Simulation summary

In the lab, Cu2Sb (P4/nmm) shows a volume of 16.28 Å³/atom (diffraction). We ran DFT-HSE06 on Cu$_{2}$Sb (dicopper antimonide) [Fm$\bar{3}$m] and found that its volume is 18.5 Å^3/atom.